Within HSE12, Heusler GaCo₂Hf (remark: doubtful; without LO-TO splitting) is found to have a highest zone-center phonon of 213 cm-1.
Within r²SCAN, ordered Al₀.₂₅Ga₀.₇₅P₀.₇₅Sb₀.₂₅ (space group #156) (remark: without LO-TO splitting) is found to have a highest zone-center phonon of 434 cm-1.
Mg2HgZn5Se8 (space group P3m1) (+1.5% uniaxial strain along [11-20]) was studied in PBEsol (remark: without LO-TO splitting), where its highest zone-center phonon equals 329 cm-1.
W₂NbTiN₄ (space group #25) was studied in MACE-MPA-0 (machine-learned potential) (remark: without LO-TO splitting), where its highest zone-center phonon equals 562 cm-1.
SbNO (space group #9) ((001)-plane biaxial strain: +0.5%) was studied in HSE06 (remark: without LO-TO splitting), where its highest zone-center phonon equals 928 cm-1.
Within PBEsol, ZnPtTi (space group #129) (remark: without LO-TO splitting) is found to have a highest zone-center phonon of 282 cm-1.
Within r²SCAN, Re₃Si₄ (space group #139) (keeping the Mn₃Si₄ lattice) (remark: without LO-TO splitting) is found to have a highest zone-center phonon of 566 cm-1.
Lu4InGaN6 (space group P2/m) was studied in PET-OMat-S (machine-learned potential) (remark: without LO-TO splitting), where its highest zone-center phonon equals 594 cm-1.
Sn₂Mg₂Sr (space group #139) (-1.2% uniaxial deformation along [110]) was studied in PBEsol (remark: without LO-TO splitting), where its highest zone-center phonon equals 249 cm-1.
Within PBEsol, AlZnMgCa (space group #216) (at a pressure of 1.5 GPa) (remark: without LO-TO splitting) is found to have a highest zone-center phonon of 268 cm-1.
Within SG4, AlGaS₂Se (space group #8) (remark: without LO-TO splitting) is found to have a highest zone-center phonon of 489 cm-1.
Within HSE06, AgCu2Sn (space group P4mm) (remark: without LO-TO splitting) is found to have a highest zone-center phonon of 181 cm-1.
Within PET-OMat-S (machine-learned potential), ordered InP₀.₅As₀.₅ (space group #160) (+3% biaxial (0001) strain at constant perpendicular cell length) (remark: without LO-TO splitting) is found to have a highest zone-center phonon of 286 cm-1.
MgAg2Al2 (space group C2/m) (at 1.5 GPa) was studied in EAM (force field) (remark: doubtful: it relaxed to a cell whose proportions differ from the given one's by over 8%; without LO-TO splitting), where its highest zone-center phonon equals 259 cm-1.
Sn₃ScC₃N (space group #6) (keeping the GaSn₃C₃N lattice) was studied in PBEsol (remark: without LO-TO splitting), where its highest zone-center phonon equals 694 cm-1.
In₂Nb (space group #123) was studied in HSE06 (remark: without LO-TO splitting), where its highest zone-center phonon equals 197 cm-1.
Within SevenNet-0 (machine-learned potential), CdHgZn2Te4 (space group R3m) (remark: without LO-TO splitting) is found to have a highest zone-center phonon of 160 cm-1.
Within PBEsol, InLiSSe (space group #24) (-1.5% uniaxial deformation along [100]) (remark: without LO-TO splitting) is found to have a highest zone-center phonon of 370 cm-1.
hexagonal GeSb4Te7 (space group P-3m1) (+1.5% uniaxial strain along [11-20]) was studied in rVV10 (remark: without LO-TO splitting), where its highest zone-center phonon equals 157 cm-1.
Within PBEsol, YSc₃O₆ (space group #156) (remark: without LO-TO splitting) is found to have a highest zone-center phonon of 613 cm-1.
tungsten hexachloride (space group #148) was studied in rVV10 (remark: without LO-TO splitting), where its highest zone-center phonon equals 386 cm-1. Experimentally, it has a highest zone-centre phonon of 409 cm⁻¹ (powder, 295 K, FT-Raman).
Within r²SCAN, KTlS5 (space group Cm) (remark: without LO-TO splitting) is found to have a highest zone-center phonon of 494 cm-1.
Within r²SCAN, ordered Cd₀.₂Hg₀.₄Zn₀.₄Te (space group #160) (remark: without LO-TO splitting) is found to have a highest zone-center phonon of 186 cm-1.
HfZrCdAg (space group P4mm) was studied in PBEsol (remark: without LO-TO splitting), where its highest zone-center phonon equals 188 cm-1.